Calculated properties

crystal	symmetry	case	method	result	lab value
FeCo2Sn	P4/mmm	-	PBEsol	density of states within about 0.2 eV of the Fermi energy 0.924 states/eV per atom; average Fermi velocity 2.416 10⁵ m/s; spin polarization near the Fermi level -57.01 %; highest spin moment of any atom 2.779 μ_B	-
Ga1 Ni2 Ti1	P4/mmm	-1.6% biaxial strain in the (001) plane	HSE06	density of states within about 0.2 eV of the Fermi energy 0.533 states/eV per atom; average Fermi velocity 4.021 10⁵ m/s	-
Re1 S3 Se3 Ti2	Cm	-	HSE06	density of states within about 0.2 eV of the Fermi energy 0.107 states/eV per atom	-
Ge3 S2 Te4	P3m1	at 1 GPa	LDA	density of states within about 0.2 eV of the Fermi energy 0.615 states/eV per atom	-
Ge2 Pd2 Y1	I4/mmm	-	r2SCAN	density of states within about 0.2 eV of the Fermi energy 0.481 states/eV per atom	-
Ga2 Mo3 Ru3	R3m	-	mBEEF	density of states within about 0.2 eV of the Fermi energy 0.293 states/eV per atom	-
HfVMoGa4	I-4m2	-	HSE06	density of states within about 0.2 eV of the Fermi energy 0.397 states/eV per atom	-
Co2 Ni1 Pt2	Imm2	-0.75% biaxial strain in the (001) plane	r2SCAN	density of states within about 0.2 eV of the Fermi energy 0.911 states/eV per atom; spin polarization near the Fermi level -68.20 %; highest spin moment of any atom 2.024 μ_B	-
Co2 Fe1 Si1	Fm-3m	-	PBEsol	density of states within about 0.2 eV of the Fermi energy 1.262 states/eV per atom; average Fermi velocity 2.057 10⁵ m/s; spin polarization near the Fermi level -70.89 %; highest spin moment of any atom 2.666 μ_B; magnetocrystalline anisotropy energy (positive for an easy axis) 0.000 meV/atom; volumetric magnetocrystalline anisotropy K_mc (positive for easy axis, negative for easy plane) 0.000 MJ/m³	ordered moment = 2.6 μB (L2_1 full Heusler, for Fe, 300 K, XMCD at L2)
Hf1 Nb1 S1 Te3	P3m1	-	LDA	density of states within about 0.2 eV of the Fermi energy 0.711 states/eV per atom	-
Hf1 Te6 Ti1 Zr1	Cm	+2% uniaxial strain along [010], other dimensions held	LDA	density of states within about 0.2 eV of the Fermi energy 0.364 states/eV per atom	-
Ni2 W1	Cmcm	+2% biaxial strain in the (001) plane, other dimensions held	MS-PBEl	density of states within about 0.2 eV of the Fermi energy 0.754 states/eV per atom	-